First-principles data

TaMoSe4 (Pmmn), 2D sheet, 1-layer-thick film by DFT (LDA) -> vacuum work function 5.65 eV
PtCuGaAs (P3m1) by MACE-MPA-0 (machine-learned potential) -> volume 17.0 Å3/atom
wurtzite ZnS (P63mc), (10-10) surface, 6.7 Å film by PBE0@PBE -> theoretical E_gap 4.22 eV [experimental value: bulk ZnS (P63mc): band gap = 3.87 eV]
RuIr (P-6m2), (11-20) face, 6.8-Å-thick slab by rVV10 -> near-Fermi-level density of states (DOS, window half-width ≈ 0.2 eV) 1.499 states/eV per atom
delta-MoN (P63mc) by DFT-PBE -> near-Fermi-level density of states (DOS, window half-width ≈ 0.4 eV) 0.399 states/eV per atom
Ge5Si9 (C2) by DFT (LDA) -> theoretical largest spacing between adjacent energy levels near the Fermi level 0.426 eV, theoretical highest occupied to lowest unoccupied eigenvalue gap 0.426 eV
LaRu2Si2 (I4/mmm), (101) face, 7.8-Å-thick slab by DFT-PBE -> specific surface energy 1.96 J/m^2
3R-WS2 (R3m), sheet, 2 layers by HSE06@PBE (remark: doubtful) -> CBM depth below vacuum 3.53 eV
HgZnS2 (P63mc), (10-10) face, 6.8-Å-thick slab by DFT-r2SCAN -> average nearest-neighbour interatomic distance 2.320 Å, slab thickness between the outermost nuclei 6.540 Å, separation of the closest pair of atoms 2.199 Å
Ba2ZrSnP2Cl2, 2D sheet by DFT-HSE06 -> theoretical E_gap 0.94 eV
GaTaO4 (Pmc21), (010) face, 10.0-Å-thick slab by DFT-PBE -> specific surface energy 0.31 J/m^2
Cs2GeCl6 (Fm-3m), (111) face, 17.7-Å-thick slab by DFT-PBEsol -> specific surface energy 0.07 J/m^2
ScInAl2O6 (R3) by PBE0 -> theoretical largest spacing between adjacent energy levels near the Fermi level 6.002 eV, theoretical highest occupied to lowest unoccupied eigenvalue gap 6.002 eV
NaAgO (F-43m), (110) face, 10.1-Å-thick slab by DFT-PBE -> vacuum work function 3.57 eV
GeSiN2O (P21), (100) face, 19.2-Å-thick slab by DFT-PBEsol -> ionisation energy 6.85 eV
MgCdAsCl (P3m1), (11-20) face, 8.8-Å-thick slab by DFT-HSE06 (remark: doubtful: the cells may differ in a second way, such as a distortion that only some of them made, so their differences needn't come from the stated change) -> CBM depth below vacuum 4.59 eV